Simulation summary

Cd₆S₇Zn in Cm, #8 by Stillinger-Weber (force field) (remark: without LO-TO splitting) => maximum zone-center phonon frequency (no LO-TO splitting) 423 cm⁻¹
ordered Ge₀.₇₅Si₀.₂₅ in R3̄m, #166, (0001)-plane biaxial strain: +0.5% by Tersoff (force field) (remark: without LO-TO splitting) => maximum zone-center phonon frequency (no LO-TO splitting) 496 cm⁻¹
RuNi2Sn in Fm-3m by SevenNet-l3i5 (machine-learned potential) (remark: without LO-TO splitting) => maximum zone-center phonon frequency (no LO-TO splitting) 179 cm⁻¹
SiSe₂ (silicon diselenide) in P3₁21, #152, +1% equibiaxial strain in (0001), other strain components zero by PET-OMat-S+D3(BJ) (machine-learned potential) (remark: without LO-TO splitting) => maximum zone-center phonon frequency (no LO-TO splitting) 429 cm⁻¹; vs measured: unstrained SiSe2 (bulk chain structure of edge-sharing tetrahedra, Ibam): highest zone-centre phonon = 515 cm⁻¹ (Raman)
Ta2O5 in Cmmm, -2.4% uniaxial strain along [001] by GGA-PBE (remark: without LO-TO splitting) => maximum zone-center phonon frequency (no LO-TO splitting) 833 cm⁻¹
MoTe₂ (molybdenum ditelluride), isolated sheet, both in-plane lattice constants changed by +1.2% by LDA (remark: without LO-TO splitting) => maximum zone-center phonon frequency (no LO-TO splitting) 298 cm⁻¹
O₆SnSr₂Zr in Pmm2, #25 by MACE-MPA-0 (machine-learned potential) (remark: without LO-TO splitting) => maximum zone-center phonon frequency (no LO-TO splitting) 734 cm⁻¹
hydrophilite (calcium chloride), (010)-plane biaxial strain: -1.2% by GGA-PBE (remark: doubtful: the cell may not be fully relaxed; without LO-TO splitting) => maximum zone-center phonon frequency (no LO-TO splitting) 242 cm⁻¹
Ba3HfO5 in I4/mcm by LDA (remark: without LO-TO splitting) => maximum zone-center phonon frequency (no LO-TO splitting) 767 cm⁻¹
N₈Si₅Zr in I4̄, #82 by PET-OMat-S (machine-learned potential) (remark: without LO-TO splitting) => maximum zone-center phonon frequency (no LO-TO splitting) 939 cm⁻¹
Ge₃Si₂Sn in P3m1, #156 by GFN1-xTB (tight binding) (remark: without LO-TO splitting) => maximum zone-center phonon frequency (no LO-TO splitting) 346 cm⁻¹
rock-salt NaF in Fm-3m, +2% uniaxial strain along [110] by vdW-DF-cx (remark: without LO-TO splitting) => maximum zone-center phonon frequency (no LO-TO splitting) 247 cm⁻¹; vs measured: unstrained NaF (Fm-3m): highest zone-centre phonon = 250.5 cm⁻¹
Zn2HgSeTe2 in I-4m2 by GGA-PBEsol (remark: without LO-TO splitting) => maximum zone-center phonon frequency (no LO-TO splitting) 191 cm⁻¹
rock salt aluminum nitride, (111)-plane biaxial strain: -1.6% by PBE+D4 (remark: without LO-TO splitting) => maximum zone-center phonon frequency (no LO-TO splitting) 515 cm⁻¹; vs measured: AlN (F-43m): highest zone-centre phonon = 646 cm⁻¹ (film, infrared spectroscopic ellipsometry)
fluorite-type strontium fluoride by PBE+D3(BJ)+SOC (remark: without LO-TO splitting) => maximum zone-center phonon frequency (no LO-TO splitting) 295 cm⁻¹; vs measured: highest zone-centre phonon = 383 cm⁻¹ (fluorite, 300 K)
Cu₂Ni in I4/mmm, #139, +1.6% equibiaxial strain in (001), other strain components zero by PET-MAD-S 1.6 (machine-learned potential) (remark: without LO-TO splitting) => maximum zone-center phonon frequency (no LO-TO splitting) 235 cm⁻¹